Computed values

We ran HSE06 on tetragonal Ag3F7Mg2 in I4/mmm and found that its theoretical minimum direct energy gap is 4.00 eV.
When orthorhombic CsF7PbZr in Cmcm is calculated with HSE06, the theoretical minimum direct energy gap is 6.65 eV.
When monoclinic Ca3Fe4O9 in C2/m is calculated with r2SCAN+U, the theoretical minimum direct energy gap is 1.61 eV.
We ran HSE06 on trigonal potassium sulfite in P-3m1 and found that its theoretical minimum direct energy gap is 6.56 eV.
When cubic AgCl6CoRb2 in Fm-3m is calculated with HSE06, the theoretical minimum direct energy gap is 2.60 eV.
When YOBr in P4/nmm is calculated with HSE06, the theoretical minimum direct energy gap is 5.64 eV.
When MoO2F2 in Fmm2 is calculated with r2SCAN+rVV10, the theoretical minimum direct energy gap is 4.44 eV.
We ran HSE06 on hexagonal KPbSb in P6_3/mmc and found that its theoretical minimum direct energy gap is 0.38 eV.
We ran r²SCAN on monoclinic LaMoNaNbO6 in P2_1 and found that its theoretical minimum direct energy gap is 1.14 eV.
When tetragonal Ba3O5Sn in I4/mcm is calculated with HSEsol, the theoretical minimum direct energy gap is 2.94 eV, the theoretical SOC-corrected band gap is 2.92 eV, the volumetric mass density is 6.35 g/cm^3 and the energy relative to the most stable decomposition products is 123 meV atom⁻¹.
We ran HSE06 on trigonal Mo3O8Tl in P-3m1 and found that its theoretical minimum direct energy gap is 2.06 eV.
When vacancy-ordered double perovskite cesium zirconium chloride is calculated with HSE06, the theoretical minimum direct energy gap is 4.97 eV. Experiment gives Cs2ZrCl6 (Fm-3m) an optical gap of 4.77 eV (nanostructure, UV-visible absorption onset).